First-principles data

According to PBE+U, RbFeZrF₇ (No. 63) has a unit-cell parameter a of 6.647 Å, a b-axis lattice constant of 11.19 Å and a unit-cell edge length c of 8.339 Å.
Experimentally, Ga0.5In0.5P (alloy, F-43m) has a band gap of 1.92 eV (298 K, totally disordered alloy, near 1:1 Ga:In). According to GW (G0W0@PBE), CuAu-ordered InGaP2 (P-4m2) has a computed direct band gap of 1.692 eV.
According to PBE+D3(BJ), Ti2Se3Te (P-3m1) has a density ρ of 5.914 g cm⁻³, a mean NN distance of 2.594 Å, a unit-cell parameter a of 3.528 Å, a unit-cell edge length c of 23.98 Å and a mean Ti-site bond distance (CN = 6) of 2.595 Å.
According to EAM (force field), B2 PtAl (No. 221) (remark: without LO-TO splitting) has a highest Γ-point phonon frequency of 199 cm-1.
In the lab, unstrained SiC (24-layer polytype, R3m) shows a volume of 10.37 Å³/atom (diffraction). At the PET-OMAD-S (machine-learned potential) level, 24R-carborundum (under biaxial strain of +3% in the (0001) plane) shows a volume per atom of 10.9 Å³ per atom.
At the SevenNet-l3i5 (machine-learned potential) level, Sc₂CF₂ (No. 164) shows an isotropic shear modulus μ (Hill approximation) of 41.64 GPa, an E_Hill of 102.9 GPa, a C11 of 200.1 GPa, a C12 of 52.17 GPa, a C13 of 32.37 GPa and a C33 of 58.38 GPa.
At the PBE level, a two-dimensional (2D) nanosheet of Pb₃GeSe₄ (remark: doubtful) shows an electron affinity of 2.85 eV.
According to PBE, Ta6CAsN4 (Pm) (+3% uniaxial strain along [100]) has a density of electronic states g(E) within roughly 0.4 eV on either side of the Fermi level of 0.211 states/eV per atom, a strain energy per atom of 8.604 meV per atom and a σ (uniaxial, tension positive) of 6.964 GPa.
At the PBEsol level, ZrNbCN (P4/mmm) (+1.2% biaxial strain in the (001) plane) (remark: without LO-TO splitting) shows a highest Γ-point phonon frequency of 619 cm-1.
At the LDA level, WTiO₄ (No. 13) shows a computed band gap E_g of 0.00 eV.
At the PBEsol level, thortveitite-type indium digermanate (+2% [010] uniaxial strain, lateral dimensions fixed) shows a mean NN distance of 1.832 Å, a shortest center-to-vertex distance in the In coordination polyhedron of 2.147 Å and a d_max from In to its first coordination shell of 2.216 Å.
According to LDA, Ge₂Ga₂Se₅ (No. 164) has a wavenumber of the lowest-lying optical phonon at the Brillouin zone centre (negative if imaginary) of -57.31 cm-1.
Experiment gives unstrained Ni2MnGa (Fm-3m) a saturation moment per atom of 1.05 μB. According to PBEsol, austenitic Ni₂MnGa (-1.5% axial strain in the [111] direction) has a net spin moment of 1.00 μ_B/atom.
According to HSE06, a sheet of BiSbI6 (+2% uniaxial strain along a shortest lattice vector, other dimensions held) has an electron affinity of 4.00 eV.
At the AM05 level, Ti4Co7Si6 (Im-3m) shows a density of electronic states g(E) within roughly 0.4 eV on either side of the Fermi level of 0.465 states/eV per atom.
Measurements on KCoF3 (Pm-3m) find an ordered moment of 3.3 μB (perovskite, for Co). At the PBEsol level, cubic perovskite potassium trifluorocobaltate(II) shows a highest spin moment of any atom of 2.539 μB.
Experimentally, SiO2 (P41212) has a volume of 14.36 Å³/atom (301 K, diffraction). At the SevenNet-l3i5 (machine-learned potential) level, low cristobalite (silicon(IV) oxide) shows a volume per atom of 15.4 Å³ per atom.
According to SevenNet-l3i5 (machine-learned potential), BaPbTiSnO6 (Ama2) has a formation energy from the elements of -2.22 eV atom⁻¹.
According to PBEsol, a two-dimensional (2D) nanosheet of SnPt₃S₂Se₆ (uniaxially strained by -1.6% along a shortest lattice vector) has an electron affinity of 4.60 eV.
At the PBEsol level, Ba₂ScTaO₆ (No. 25) (-3% axial strain in the [100] direction) shows a volume per atom of 13.6 Å³ per atom.
According to PBE+D3(BJ), In4Se3S (P3m1) has an electron effective mass of 0.08 m_0.
Experiment gives LuIn3 (Pm-3m) a Debye temperature of 151 K (AuCu3 type, single crystal, Bloch-Grüneisen fit to resistivity). According to PW91, LuIn₃ (No. 221) has a Hill-averaged Poisson ratio of 0.324, a polycrystalline longitudinal sound velocity of 3.088 km/s, a shear sound speed (polycrystalline) of 1.575 km/s and a Debye temperature from elastic constants of 180.8 K.
According to PBEsol, GaInPSb (R3m) (+1.6% uniaxial strain along [0001]) has a wavenumber of the lowest-lying optical phonon at the Brillouin zone centre (negative if imaginary) of 49.00 cm-1.
At the LDA level, AlB₃N₄ (No. 115) (under biaxial strain of -1.5% in the (110) plane) shows an electron effective mass of 0.47 m_0.